| Compound | Space group | Method | Volume [Å³ per atom] | lab value |
|---|---|---|---|---|
| IrAsS4 | C2/m | r2SCAN+rVV10 | 19 | - |
| intermetallic SrMg2Cd4 | I4/mmm, tetragonal | DFT (r2SCAN) | 24 | - |
| GaCdBrCl4 | C2/m, monoclinic | r2SCAN+rVV10 | 34 | - |
| intermetallic HfMoGa6 | P4/mmm, tetragonal | DFT (r2SCAN) | 16 | - |
| intermetallic BaCaMg | Imma, orthorhombic | DFT (r2SCAN) | 43 | - |
| intermetallic Fe2Rh5Pt | I4/mmm, tetragonal | DFT (r2SCAN) | 14 | - |
| Sr2ScPt3As4 (strontium scandium platinum arsenide) | P-4m2, tetragonal | DFT (r2SCAN) | 21 | - |
| Ta4C2AsP | P-6m2, hexagonal | DFT (r2SCAN) | 14 | - |
| ZnMnO2 (zinc manganese oxide) | I-42d, tetragonal | r2SCAN+U | 13 | - |
| K3Pu2ZrSe6 | C2/m | r2SCAN+rVV10 | 29 | - |
| Li2CeAcTe4 (lithium cerium actinium telluride) | P2/m, monoclinic | r2SCAN+rVV10 | 32 | - |
| V2Au3Sb4 (vanadium gold antimonide) | P6_3/mmc, hexagonal | DFT (r2SCAN) | 21 | - |
| RbZn2BO3Cl2 | R32, rhombohedral | DFT (r2SCAN) | 22 | - |
| Cs8Sb2Te | Immm, orthorhombic | r2SCAN+rVV10 | 50 | - |
| YZn11Si (yttrium zinc silicide) | C2/m, monoclinic | DFT (r2SCAN) | 15 | - |
| CeCoSi2 (cerium cobalt silicide) | Cmcm, orthorhombic | DFT (r2SCAN) | 17 | - |
| intermetallic Ca2Y2Pd3 | R-3m, rhombohedral | DFT (r2SCAN) | 24 | - |
| Sr4Cu3Si (strontium copper silicide) | Pmm2, orthorhombic | DFT (r2SCAN) | 28 | - |
| Y3Bi2Sb (yttrium bismuth antimonide) | P-3m1, trigonal | r2SCAN+rVV10 | 31 | - |
| V3Se4 (vanadium selenide) | C2/m, monoclinic | DFT (r2SCAN) | 19 | volume = 18.24 Å³/atom (diffraction) |
| La2Co14B (lanthanum cobalt boride) | P4_2/mnm, tetragonal | DFT (r2SCAN) | 13 | - |
| intermetallic Y3RuIn5 | P-62m, hexagonal | DFT (r2SCAN) | 24 | - |
| intermetallic SrCa4Mg5 | P4/mmm, tetragonal | DFT (r2SCAN) | 32 | - |
| Sc6GeSe3S2 | C2/m, monoclinic | DFT (r2SCAN) | 20 | - |
| Tl2Cu3Se6O18 | P-1, triclinic | DFT (r2SCAN) | 14 | volume = 14.19 Å³/atom (diffraction) |
| PdGaGe (palladium gallium germanide) | F-43m, cubic | DFT (r2SCAN) | 18 | - |
| V2Ru | Cmcm | DFT (r2SCAN) | 13 | - |
| intermetallic Ir6ZnAl5 | Cmmm, orthorhombic | DFT (r2SCAN) | 13 | - |
| Sr6Ge2ON | P2_1/c, monoclinic | r2SCAN+rVV10 | 26 | - |
| intermetallic NiInGa4 | P2_1/m, monoclinic | DFT (r2SCAN) | 17 | - |
| BiPt2Te2 (bismuth platinum telluride) | P6_3/mmc, hexagonal | r2SCAN+rVV10 | 24 | - |
| intermetallic Ca2MgAl | P4/mmm, tetragonal | DFT (r2SCAN) | 28 | - |